HfZrO4 (Pc) by HSE06 (remark: doubtful: it includes the strain energy of another functional's geometry) → ΔH_mix relative to HfO₂ (Pca21) and ZrO₂ (Pca21) 0.347 meV atom⁻¹
Ga2AlNAs2 (I-4m2) by PBEsol → calculated VBM–CBM gap 0.00 eV
Pt₂SSe (No. 115) by PBEsol → compression modulus 133 GPa
In₂GaAl₃As₆ (No. 115), in the In₂GaAl₃Sb₆ lattice by r²SCAN → calculated VBM–CBM gap 0.00 eV
Li7TaO6 (R3), +1.2% biaxial strain in the (0001) plane by LDA → E_strain 1.465 meV atom⁻¹, mean in-plane stress σ∥ (positive = tensile) 2.157 GPa
Mg₃HgS₂SeTe (No. 8) by PBEsol+D3(BJ) → E_f -0.94 eV atom⁻¹
Ba2SrAs2 (P-3m1), +1.5% biaxial strain in the (0001) plane by PBEsol (remark: without LO-TO splitting) → highest optical phonon frequency at Γ 135 cm⁻¹
TiRuIr₆ (No. 123) by HISS → calculated VBM–CBM gap 0.00 eV
RbNaMg₂P₂ (No. 99) by PBEsol → V/N 24.5 Å³ per atom
Hg₇Se₄Te₃ (No. 160), in the Pb₇Se₄Te₃ lattice by HISS → calculated VBM–CBM gap 0.00 eV
MnNiSi₄ (No. 123) by HSE06 → V/N 12.7 Å³ per atom
paramontroseite VO₂, (010)-plane biaxial strain: -2.4% by HSE06 → largest on-site spin moment 0.878 μ_B, E_strain 8.612 meV atom⁻¹, mean in-plane stress σ∥ (positive = tensile) -5.248 GPa
InAl₆Sb₇ (No. 160) by HSE03 → calculated VBM–CBM gap 1.29 eV
Na₂Mg₂PAs (No. 99) by PBEsol+D3(BJ) (remark: doubtful: it includes the strain energy of another functional's geometry) → E_f -0.63 eV atom⁻¹
InB4P3As2 (Imm2) by PET-OMAD-S (machine-learned potential) → V/N 14.5 Å³ per atom
LiBeSb (No. 216) by MS0 → E_f -0.20 eV atom⁻¹
Zr₄GaZnC₂ (No. 187) by HSE06 → N(E) within ~0.2 eV of EF 0.455 states/eV per atom, GH 58.83 GPa, aggregate Young's modulus Y (VRH) 152.4 GPa, elastic stiffness constant C11 273.2 GPa, elastic stiffness constant C12 78.18 GPa, elastic stiffness constant C13 57.21 GPa
CMo₂ (No. 164), ε_biax = +1.5% in the (101̄0) plane, all other strains zero by PBEsol → N(E) within ~0.2 eV of EF 0.500 states/eV per atom, mean magnitude of the group velocity on the Fermi surface 6.103 10⁵ m/s, E_strain 11.45 meV atom⁻¹, mean in-plane stress σ∥ (positive = tensile) 9.609 GPa
GaAl₂N₃ (No. 119), at 1.5 GPa by LDA → calculated minimum direct band gap 3.417 eV [expt.: GaAl2N3 (alloy, P63mc): band gap = 4.87 eV (film, optical transmittance and reflectance)]
PtGeS (P213) by GW (G₀W₀@r²SCAN) → calculated VBM–CBM gap 1.66 eV
IrRh2P3I5Cl (Cm) by vdW-DF-cx (remark: doubtful: it includes the strain energy of another functional's geometry) → E_f -0.50 eV atom⁻¹
CoAu₂In₂ (No. 156) by HSE06 → net magnetization 0.40 μ_B/atom
In₅As₂Sb₃ (No. 44) by r²SCAN → V/N 32.4 Å³ per atom
RbCdYBr₃Cl₃ (No. 1) by r²SCAN0 → ΔH_mix relative to RbCdYBr₆ (P312) and RbCdYCl₆ (P312) -1.305 meV atom⁻¹
NaNCO (No. 160), at 10 GPa by PBEsol → V/N 11.2 Å³ per atom [expt.: NaNCO (R3m) at ambient pressure: volume = 13.93 Å³/atom (diffraction)]
Sc₂ZrTiCu₈ (No. 139), in the Sc₂ZrTiAg₈ lattice by PET-OMat-S (machine-learned potential) (remark: without LO-TO splitting) → highest optical phonon frequency at Γ 168 cm⁻¹
Hg₄S₂SeTe (No. 160) by LDA → V/N 27.8 Å³ per atom
GaAl2P2As (P3m1), at 1.5 GPa by PBEsol (remark: without LO-TO splitting) → highest optical phonon frequency at Γ 441 cm⁻¹
Ga₂Al₄P₃Bi₃ (No. 115) by HSE06 → calculated VBM–CBM gap 0.56 eV
SrCo₃Ga₂ (No. 191) by vdW-DF-cx → net magnetization 0.29 μ_B/atom
Cu2ZrP2 (P-3m1), +3% uniaxial strain along [0001] by PET-OMat-S (machine-learned potential) → V/N 15.8 Å³ per atom
CdHgZn₂TeSe₃ (No. 8) by PBEsol → E_f -0.45 eV atom⁻¹